hcp elemental cadmium (P6$_3$/mmc, #194) by DFT-r2SCAN (remark: doubtful) => mean Fermi velocity ⟨v$_F$⟩ 15.00 10⁵ m/s
Cu$_3$Ni (I4/mmm, #139), [100] axis strained uniaxially by +2% by DFT (LDA) => mean Fermi velocity ⟨v$_F$⟩ 5.647 10⁵ m/s, energy relative to the unstrained structure 1.512 meV atom⁻¹, stress along the uniaxial loading direction (positive for tension) 2.304 GPa
Ge$_3$C (P3m1, #156), -1.6% biaxial strain parallel to (0001) by DFT-r2SCAN (remark: doubtful) => mean Fermi velocity ⟨v$_F$⟩ 4.746 10⁵ m/s
β-MgPd$_3$ (Pm-3m, #221) by DFT-PBEsol (remark: doubtful) => mean Fermi velocity ⟨v$_F$⟩ 3.575 10⁵ m/s
L11 NiCu, -2.4% biaxial strain parallel to (0001) by DFT-r2SCAN => mean Fermi velocity ⟨v$_F$⟩ 4.024 10⁵ m/s
PbSnAs$_2$ (P-6m2, #187), using the PbSnSb$_2$ cell parameters by DFT (LDA) => mean Fermi velocity ⟨v$_F$⟩ 5.583 10⁵ m/s
YGaN$_2$ (P4/mmm, #123), using the YInN$_2$ cell parameters by AM05 => mean Fermi velocity ⟨v$_F$⟩ 3.346 10⁵ m/s
L21 FeCo$_2$In, +3% equibiaxial strain in (001), other strain components zero by DFT-PBE => mean Fermi velocity ⟨v$_F$⟩ 4.207 10⁵ m/s, maximum local spin moment 2.863 μ_B, energy relative to the unstrained structure 22.97 meV atom⁻¹, mean in-plane stress (negative in compression) 8.715 GPa
AgAu2Sn (F-43m) by DFT-PBEsol => mean Fermi velocity ⟨v$_F$⟩ 9.298 10⁵ m/s
V$_2$MoRu (Fm-3m, #225), under 3 GPa pressure by DFT-PBEsol (remark: doubtful) => mean Fermi velocity ⟨v$_F$⟩ 3.166 10⁵ m/s
tantalum(III) nitride (TaN) (P6$_3$/mmc, #194) by LAK (remark: doubtful) => mean Fermi velocity ⟨v$_F$⟩ 5.158 10⁵ m/s
SnCdS$_2$ (P4mm, #99), using the SnZnS$_2$ cell parameters by rev-vdW-DF2 => mean Fermi velocity ⟨v$_F$⟩ 3.516 10⁵ m/s
CaTl$_3$ (Pm-3m, #221) by DFT-PBE (remark: doubtful) => mean Fermi velocity ⟨v$_F$⟩ 8.379 10⁵ m/s
AISe (AgInSe$_2$) (P3m1, #156) by DFT-r2SCAN (remark: doubtful) => mean Fermi velocity ⟨v$_F$⟩ 2.976 10⁵ m/s
Tl$_3$Al (P-6m2, #187), under 2 GPa pressure by DFT-r2SCAN => mean Fermi velocity ⟨v$_F$⟩ 9.645 10⁵ m/s
CsCl-type CoFe, under uniaxial strain of +2.4% in the [001] direction, other dimensions fixed by DFT-PBE => mean Fermi velocity ⟨v$_F$⟩ 4.040 10⁵ m/s, spin polarisation in the vicinity of the Fermi level -52.66 %, maximum local spin moment 2.822 μ_B, stress along the uniaxial loading direction (positive for tension) 6.393 GPa; vs expt.: unstrained CoFe (Pm-3m): ordered moment 2.8 μB (for Fe, ordered alloy, approximate, neutron diffraction and magnetization)
AgIn (P4/mmm, #123), +3.6% biaxial strain parallel to (001) by PW91 (remark: doubtful) => mean Fermi velocity ⟨v$_F$⟩ 11.14 10⁵ m/s
ZrSeTe (R3m) by WC => mean Fermi velocity ⟨v$_F$⟩ 2.261 10⁵ m/s
L12 PdPt$_3$, shear strain of +1.2% between the [110] and [001] directions by DFT-PBEsol (remark: doubtful) => mean Fermi velocity ⟨v$_F$⟩ 2.795 10⁵ m/s
tellurium (Te) (C2/m, #12) by DFT-PBEsol => mean Fermi velocity ⟨v$_F$⟩ 6.380 10⁵ m/s
TiSe2 (P-3m1), on the lattice of HfSe2 by DFT (LDA) => mean Fermi velocity ⟨v$_F$⟩ 2.875 10⁵ m/s, Voigt–Reuss–Hill shear modulus 18.16 GPa, isotropic Young's modulus in the Voigt–Reuss–Hill (VRH) scheme 41.39 GPa, C$_{11}$ 85.95 GPa, C$_{12}$ 11.64 GPa, C$_{13}$ 2.63 GPa; vs expt.: unstrained TiSe2 (P-3m1): C12 42 GPa; unstrained TiSe2 (trigonal, P-3m1): C11 120 GPa (single crystal, inelastic neutron scattering)
gray antimony (Sb), under 6 GPa pressure by MS2 => mean Fermi velocity ⟨v$_F$⟩ 8.062 10⁵ m/s
WMoN$_2$ (P3m1, #156) by DFT-r2SCAN (remark: doubtful) => mean Fermi velocity ⟨v$_F$⟩ 3.313 10⁵ m/s
CeO (Fm-3m) by DFT-PBEsol => mean Fermi velocity ⟨v$_F$⟩ 1.959 10⁵ m/s, Voigt–Reuss–Hill shear modulus 87.67 GPa, isotropic Young's modulus in the Voigt–Reuss–Hill (VRH) scheme 224.0 GPa, C$_{11}$ 369.7 GPa, C$_{12}$ 66.73 GPa, C$_{44}$ 59.77 GPa